Computed values

PBE+D3 run on BiAlO3 [R-3c] (remark: doubtful: it includes the strain energy of another functional's geometry) finished: enthalpy of formation = -1.99 eV atom⁻¹
rev-vdW-DF2 run on PtPdS4 [P2/m] finished: mean distance d_avg of the 3 nearest atoms from the S site = 2.407 Å
GGA-PBE run on MnFePtNi [Pmmm], +2.4% strain along [100], no Poisson relaxation finished: density of states within about 0.2 eV of the Fermi energy = 1.087 states/eV per atom, electron spin polarization in an energy window around EF = -44.55 %, maximum atom-resolved spin moment = 3.394 μ_B, strain energy Es = 5.838 meV/atom, stress along the uniaxial loading direction (positive for tension) = 5.932 GPa
rev-vdW-DF2 run on PbGeCO [P3m1], on the lattice of PbSnCO finished: calculated smallest direct gap = 1.165 eV
GGA-PBEsol run on anatase-type SnO2 [I41/amd], +2.4% biaxial strain in the (001) plane finished: relative change in the (001) interplanar spacing = -2.469 %
SCAN run on GeTiO4 [P63], at the lattice parameters of GeSiO4 (remark: doubtful) finished: conduction-band effective mass = 4.85 m_0
r2SCAN meta-GGA run on NbCrSe2 [P-6m2] (remark: not the ground state) finished: density of states within about 0.2 eV of the Fermi energy = 0.344 states/eV per atom, average electron speed at the Fermi level = 3.650 10⁵ m/s, electron spin polarization in an energy window around EF = 38.39 %, maximum atom-resolved spin moment = 3.858 μ_B
vdW-DF-C09 run on ZrWMo [Imma], under biaxial strain of -0.5% in the (001) plane finished: calculated bandgap = 0.00 eV
GGA-PBE run on Li2MgSb [P4/mmm], at the lattice parameters of Li2MgBi finished: Debye temperature ΘD from the average sound velocity = 329.3 K
r2SCAN meta-GGA run on Pb3HfZrTiO9 [P3m1] finished: unit-cell edge length a = 5.767 Å, unit cell dimension c = 7.162 Å, ρ_calc = 8.719 g/cm³, mean distance to the closest neighbouring atom = 2.080 Å, minimum first-shell distance around Ti = 1.909 Å
LAK run on bcc niobium finished: average volume per atom = 19.3 Å³/atom [measured: volume 18.56 Å³/atom (diffraction)]
GGA-PBE run on PbSi4CGe4 [R3m] finished: ρ_calc = 4.849 g/cm³, mean distance to the closest neighbouring atom = 2.318 Å, unit-cell edge length a = 3.589 Å, unit cell dimension c = 57.28 Å, average first-shell bond length around the Pb site = 2.484 Å
r2SCAN meta-GGA run on Mg2Zn5O7 [R3m] finished: average volume per atom = 11.9 Å³/atom
HSE06@PBE run on SnGe3Se4 [Pm], +1.12% shear strain between [010] and [001] finished: calculated bandgap = 1.07 eV
GGA-PBE run on NaCl-type rubidium bromide, under biaxial strain of +3% in the (110) plane finished: static dielectric constant = 6.4 [measured: unstrained RbBr (NaCl structure, Fm-3m): static permittivity 4.9 (298 K)]
SevenNet-l3i5 (machine-learned potential) run on Bi2Os2O7 pyrochlore finished: enthalpy of formation = -1.05 eV atom⁻¹
r2SCAN meta-GGA run on Mn2Cr2Ta2O9 [C2/c] finished: maximum atom-resolved spin moment = 4.540 μ_B
DFT-LDA run on ordered Mg0.75Zn0.25Se [P4/mmm] finished: bulk modulus B = 73 GPa
GGA-PBE run on L10 NiZn (remark: without LO-TO splitting) finished: top zone-centre optical mode = 249 cm^-1
GGA-PBEsol run on Ba2SrTi3O9 [Cmmm], +1.6% uniaxial deformation along [100] finished: average volume per atom = 12.5 Å³/atom
GGA-PBE run on TaNb3C2N2 [Pmm2], under biaxial strain of -2.25% in the (100) plane finished: average volume per atom = 10.6 Å³/atom
GGA-PBEsol run on IrCoNi2Si8 [R3m], at 6 GPa finished: average volume per atom = 13.0 Å³/atom
GGA-PBE run on LaCo3Ga2 [P6/mmm] finished: average volume per atom = 15.6 Å³/atom
PBE+D3(BJ) run on HfZrS4 [P-3m1] finished: lowest zone-center optical phonon frequency (negative if imaginary) = 29.58 cm^-1, mean electronic dielectric constant ε∞ = 9.611, polarization-averaged long-wavelength refractive index = 3.100
MACE-MPA-0 (machine-learned potential) run on ZrTaAlC [P63mc] finished: energy relative to the ordered P-3m1 structure = -21.04 meV/atom
MACE-MPA-0+D3(BJ) (machine-learned potential) run on ordered Sb2S1.5Te1.5 [C2/m], under biaxial strain of +1% in the (001) plane finished: strain energy Es = 0.752 meV/atom, mean in-plane stress σ∥ (positive = tensile) = 0.414 GPa
PW91 run on CdMnCl4, sheet, +3.6% biaxial strain in its plane finished: ionization potential (IP) = 6.88 eV
WC run on MoIrSiGe [Pmm2], at 3 GPa finished: density of states within about 0.4 eV of the Fermi energy = 0.531 states/eV per atom
GGA-PBE run on ScFe3O6 [R3] finished: average volume per atom = 10.6 Å³/atom
PET-OMAD-S (machine-learned potential) run on Hf2ZrTiSi4 [Pm] (remark: without LO-TO splitting) finished: top zone-centre optical mode = 412 cm^-1
rVV10 run on GaB3N2P2 [P-6m2] (remark: doubtful: the gap is so narrow that the bands may be crossed or inverted) finished: calculated bandgap = 0.08 eV
vdW-DF-cx run on Cu2CN2 [I4/mmm] finished: enthalpy of formation = 0.35 eV atom⁻¹